DFT results

Zr3TiNb3N8 (space group R-3m), neutral Zr vacancy (V_Zr), 30-atom simulation cell
functional: PBEsol
density of states within about 0.4 eV of the Fermi energy: 0.306 states/eV per atom

In3AlSe6 (space group Cm), Bi substituting for Se (Bi_Se) (site 2 of 6), substitution level 1/18
functional: rVV10
remark: doubtful
substitution energy: 0.99 eV

CoPt3 (space group Pmmm)
functional: PBEsol
bulk modulus B: 266 GPa

MgZn2SSe2 (space group I-4m2)
functional: r2SCAN
theoretical energy gap: 2.51 eV

Sc2Cu2Sn(100) slab (space group P4/mbm), 10.6 Å thin film
functional: r²SCAN+SOC
remark: doubtful
density of states within about 0.2 eV of the Fermi energy: 0.716 states/eV per atom

IrZn2Ge(0001) slab (space group P6_3/mmc), 8.2 Å thin film
functional: HISS
density of states within about 0.2 eV of the Fermi energy: 0.188 states/eV per atom

BaAu2SiS3Se (space group P1)
functional: optB88-vdW
remark: doubtful: it includes the strain energy of another functional's geometry
E_form: -0.92 eV/atom

Sc2TaNbPd12 (space group I4/mmm)
functional: MS1
remark: doubtful: it includes the strain energy of another functional's geometry
E_form: -0.73 eV/atom

LN-type ZnTiO3, Cd substituting for Ti (Cd_Ti), substitution level 1/8
functional: PBEsol
net μ_spin per cell: 2 μB
largest single-site spin moment (m_max): 0.207 μB

La2Al2Se (space group R-3m)
functional: SevenNet-0 (machine-learned potential)
remark: without LO-TO splitting
highest optical phonon frequency at Γ: 360 1/cm

Al5As4Sb (space group Imm2), neutral Sb antisite on the Al site (Sb_Al) (next to 4 As), 30-atom cell, μi = μi(pure element)
functional: r2SCAN
defect formation energy: 2.88 eV

Zn3CdS4 (space group Pm)
functional: SCAN+rVV10
remark: doubtful: it includes the strain energy of another functional's geometry
E_form: -0.91 eV/atom

CsCuZrSe3 (space group Cmcm), Br substituting for Se (Br_Se) (6-fold site), substitution level 1/18
functional: r2SCAN
substitution energy: 0.03 eV

Mo2S3Se (space group Pmc2_1), isolated sheet, 2-layer slab
functional: LDA
remark: doubtful
ionisation energy: 5.86 eV

Na5HCl4 (space group I4/mmm), neutral Na vacancy (V_Na) (next to 2 Cl and 4 H), 30-atom simulation cell
functional: PBE0
remark: doubtful
theoretical widest band gap in the vicinity of the Fermi level: 3.485 eV

CsMgTlTe2 (space group C2/m), (010) surface, 9.4 Å film
functional: AM05
EA: 2.00 eV

CaZnOS(11-20) slab (space group P6_3mc), 5.6 Å thin film
functional: HSE06
theoretical energy gap: 3.76 eV
measured: bulk CaZnOS (P63mc): band gap 4.27 eV (powder, diffuse reflectance)

TiTa5Pt2 (space group P-4m2)
functional: PBEsol
V/N: 16.7 Å³ per atom

sinoite (Si2N2O), vanadium substituting for Si, substitution level 1/16
functional: PBEsol+SOC
net μ_spin per cell: 1 μB
largest single-site spin moment (m_max): 0.922 μB
magnitude of the largest atomic orbital magnetic moment: 0.017 μB

Y6Au5Sn (space group Cmmm), neutral Sn antisite on the Au site (Sn_Au) (site 2 of 3), 36-atom cell, μi = μi(pure element)
functional: rev-vdW-DF2
remark: doubtful: it includes the strain energy of another functional's geometry
defect formation energy: 0.73 eV

Ni2B (space group Pnma), neutral Ni vacancy (V_Ni) (15-fold site), 24-atom simulation cell
functional: HSE03
density of states within about 0.4 eV of the Fermi energy: 0.383 states/eV per atom

Y2CuCo3Ge4 (space group P-4m2), neutral B interstitial (B_i), 30-atom cell, μi = μi(pure element)
functional: r2SCAN
remark: doubtful
defect formation energy: 1.53 eV

PbHfO3(010) slab (space group P2_1/m), 10.3 Å thin film
functional: PBEsol
EA: 2.46 eV

CsICl6(11-20) slab (space group R-3m), 20.0 Å thin film
functional: mBEEF
remark: doubtful: it includes the strain energy of another functional's geometry
surface formation energy: 0.06 J m-2